Calculated properties

SnTiBa$_{2}$O$_{6}$ in Pmm2, no. 25 by optB86b-vdW (remark: doubtful) -> hole effective mass (harmonic mean over directions) 1.151 m_e
MnCuO$_{2}$ in P-1, no. 2, under 4.5 GPa by r²SCAN+rVV10 -> hole effective mass (harmonic mean over directions) 2.062 m_e, maximum spin magnetic moment on a single atom 3.685 Bohr magnetons [observed: MnCuO2 (triclinic low-temperature crednerite (C-1 setting), P-1) at ambient pressure: ordered moment 3.03 μB (for Mn, 4 K, neutron powder diffraction)]